Calculated properties

Formula	Symmetry	Case	measured	Theory	Remark	Result
ordered Hf2Ge0.5Si0.5	No. 97	-	-	PET-MAD-S 1.6 (machine-learned potential)	-	average volume per atom 19 Å3/atom
1T-TiSe2	P-3m1	+1.2% uniaxial strain along [11-20]	-	N12-SX	-	density of electronic states g(E) within roughly 0.2 eV on either side of the Fermi level 0.086 states/eV per atom
AgNi2W	No. 123	-	-	MACE-MPA-0 (machine-learned potential)	-	average volume per atom 14 Å3/atom
Cd2GeSe4	No. 121	+2.4% isotropic strain within the (001) plane	-	r²SCAN	without LO-TO splitting	highest optical phonon frequency at Γ 282 cm^-1
Ga4P2BiSb	No. 115	-	-	GGA-PBEsol	-	average volume per atom 25 Å3/atom
ordered W0.625Mo0.375	No. 123	-	-	HSEsol+SOC	-	average volume per atom 15 Å3/atom
ordered Na0.8Cs0.2I	No. 71	-	-	GGA-PBEsol	-	average ε_∞ 3.325; n_avg (long-wavelength limit, mean over directions) 1.823
wurtzite-derived MoZn3N4	-	-	-	r²SCAN	-	ΔH_f -0.4 eV per atom
LuCsO2	No. 194	-	-	GGA-PBEsol	-	elastic constant C13 36.68 GPa; elastic constant C33 170.3 GPa; elastic constant C44 26.60 GPa; VRH Poisson's ratio 0.276; polycrystalline longitudinal sound velocity 4.389 km/s; polycrystalline shear wave velocity 2.442 km/s
CoMn	No. 51	-	-	r²SCAN	-	longest Mn bond length in the first coordination shell 2.463 angstrom
LuB2C2	No. 140	-	LuB2C2 (P4/mbm): volume = 9.76 Å³/atom (diffraction)	r²SCAN	-	average volume per atom 10 Å3/atom
CrMgH6	No. 148	-	-	GGA-PBEsol	without LO-TO splitting	highest optical phonon frequency at Γ 1455 cm^-1